Formula  Symmetry  Theory  Cell volume per atom [Å³/atom]  measured
Np2C  R-3m, no. 166  r2SCAN+rVV10  15.3  -
ErRh2In  Fm-3m, no. 225  PBE  18.0  -
Tm3AlS6  R-3, no. 148  r2SCAN  22.9  -
Tb7MnI12  R-3  r2SCAN+rVV10  36.9  -
manganese ferrite  Cmcm, no. 63  HSE06  10.0  MnFe2O4 (Fd-3m): volume = 10.96 Å³/atom (diffraction)
TiPt2  Immm  r2SCAN  15.2  -
GaMoO3  C2/m, no. 12  r2SCAN+U+rVV10  11.9  -
Sc5Rh2In4  Pbam, no. 55  r2SCAN  20.5  -
Gd2Sc2OsCl4  C2/c  r2SCAN  24.6  -
EuCoO3  Pm-3m, no. 221  PBE  10.9  -
Y3Co2C2  I-4m2, no. 119  PBEsol  17.8  -
antimony(V) oxide  C2/c, no. 15  PBE  12.1  volume = 11.37 Å³/atom (diffraction)
Bi2TiO5  I4mm  rev-vdW-DF2  17.2  -
Tl2BiF5  Cmcm  r2SCAN  18.8  -
Tb2ThC2F2  R-3m, no. 166  r2SCAN  16.3  -
MoCrB4  R-3m, no. 166  r2SCAN  8.7  -
Li2Hf2CN2  R-3m, no. 166  r2SCAN  10.7  -
P4S14  P-1, no. 2  r2SCAN  31.4  -
KTi2F7  Amm2  r2SCAN+U  16.0  -
Ca5Pt2Cd  I4/mcm, no. 140  r2SCAN  28.0  -
GdRh3B2  P6/mmm, no. 191  r2SCAN  13.2  volume = 13.11 Å³/atom (diffraction)
trivanadium heptoxide  P2_1/m, no. 11  r2SCAN+U  15.3  -
Li3CrH4O  Cm, no. 8  r2SCAN  8.6  -
Li3WO3F3  P2_1/m, no. 11  r2SCAN+rVV10  10.8  -
SnSi4Se2S4  I-4m2, no. 119  r2SCAN  28.9  -
CsLiMnO3  Pmma, no. 51  r2SCAN+U  14.8  -
KCuF4  P4/mbm, no. 127  r2SCAN+rVV10  13.5  -
EuRu4Sb12  Im-3  r2SCAN  24.0  -
rubidium copper trifluoride  P4/mbm, no. 127  r2SCAN+rVV10  13.8  -
KLiFeO(PO4)  P2_1, no. 4  r2SCAN  14.2  -
Tb2SF4  R-3m, no. 166  PBE  14.2  -
CuZn2AlTe4  Pmn2_1, no. 31  r2SCAN  28.0  -